First-principles data

At the HSEsol level, Ga2O3 (space group P63/mmc) shows a calculated largest Eg near the Fermi energy of 3.835 eV and a calculated electronic gap between occupied and empty levels of 3.835 eV. Measurements on Ga2O3 (beta, monoclinic, C2/m) find a band gap of 4.85 eV.
At the DFT (LDA) level, wurtzite ZnO (space group P63mc) shows a calculated largest Eg near the Fermi energy of 0.931 eV and a calculated electronic gap between occupied and empty levels of 0.931 eV. As measured, it has a band gap of 3.4 eV (298 K).
At the N12 level, FrNa2SbS4 (space group I-42m) shows a calculated largest Eg near the Fermi energy of 2.323 eV and a calculated electronic gap between occupied and empty levels of 2.323 eV.
According to DFT (LDA), sulfur-site tellurium (site 2 of 3) in wurtzite-stannite Cu2ZnGeS4 (1-in-16 replacement) has a calculated largest Eg near the Fermi energy of 0.290 eV and a calculated electronic gap between occupied and empty levels of 0.290 eV. As measured, undoped Cu2ZnGeS4 (orthorhombic, Pmn21) has a band gap of 2.1 eV.
At the hybrid DFT (HSE06) level, a neutral O vacancy (6-fold site) in CaZnO2 (space group Pnma) (32-atom cell) shows a calculated largest Eg near the Fermi energy of 2.516 eV and a calculated electronic gap between occupied and empty levels of 2.516 eV.
According to hybrid DFT (HSE06), a neutral cadmium self-interstitial in Cd3Hg2Zn3S8 (space group P3m1) (simulation box of 48 atoms) has a calculated largest Eg near the Fermi energy of 1.660 eV and a calculated electronic gap between occupied and empty levels of 1.660 eV.
According to hybrid DFT (HSE06), sulfur-site arsenic in MgCdSTe (space group I212121) (1-in-8 replacement) has a calculated largest Eg near the Fermi energy of 0.903 eV, a calculated electronic gap between occupied and empty levels of 0.767 eV, a total spin moment per cell of 1 μ_B and a largest on-site spin moment of 0.328 μ_B.
At the hybrid DFT (HSE06) level, Mg substituting for Ga in GaNbO4 (space group I-4) (1 in 4) shows a calculated largest Eg near the Fermi energy of 5.931 eV, a calculated electronic gap between occupied and empty levels of 0.234 eV, a total spin moment per cell of 1 μ_B and a largest on-site spin moment of 0.170 μ_B.